Computed values

| Compound | Space group | System | Method | Computed band gap [eV] | observed |
|---|---|---|---|---|---|
| ordered Cd0.25Zn0.75O | No. 115 | biaxially strained by -0.75% in the (001) plane | PBE0 | 2.48 | Cd0.25Zn0.75O (alloy, P63mc): band gap 2.46 eV (film, near-band-edge luminescence) |
| In4N3P | No. 8 | under biaxial strain of +2.4% in the (001) plane, other dimensions fixed | PBEsol+D3 | 0.00 | - |